Calculated properties

| formula | space group | system | functional | remark | formation enthalpy [eV per atom] | expt. |
|---|---|---|---|---|---|---|
| ordered Cs<sub>0.5</sub>Rb<sub>0.5</sub>Cl | No. 164 | - | PBE | doubtful: it includes the strain energy of another functional's geometry | -1.95 | - |
| ordered YRe<sub>2</sub>Si<sub>0.5</sub>Ge<sub>0.5</sub>C | No. 38 | - | optB88-vdW | doubtful: it includes the strain energy of another functional's geometry | -0.40 | - |
| Sn4Te3S3Se2 | - | sheet | PBE | doubtful: it includes the strain energy of another functional's geometry | -0.16 | - |
| Ga3Te2Se | Cm | - | MACE-MPA-0+D3(BJ) (machine-learned potential) | - | -0.39 | - |
| ordered Sc<sub>0.5</sub>In<sub>0.5</sub>N | No. 123 | - | r2SCAN+SOC | doubtful: it includes the strain energy of another functional's geometry | -1.00 | - |
| Sr<sub>2</sub>ZrSnO<sub>6</sub> | No. 127 | - | vdW-DF-cx | doubtful: it includes the strain energy of another functional's geometry | -3.10 | - |
| Li2RhPtGa4 | R-3m | - | PBE | - | -0.58 | - |
| Ti<sub>2</sub>HfCN<sub>2</sub> | No. 164 | - | SevenNet-l3i5 (machine-learned potential) | - | -1.50 | - |
| W2Te3S | - | sheet | PBE | - | -0.22 | - |
| GaPb<sub>2</sub>Sn<sub>2</sub> | No. 13 | - | LDA | doubtful: it includes the strain energy of another functional's geometry | 0.04 | - |
| Bi<sub>3</sub>Se<sub>4</sub> | No. 166 | two-dimensional (2D) nanosheet, 1-layer-thick film | PBE+D3(BJ) | - | -0.27 | - |
| monoclinic Li2ZrO3 | C2/c | - | PBE | - | -2.77 | formation enthalpy -1762 kJ/mol (298 K, Kubaschewski's thermochemical tables) |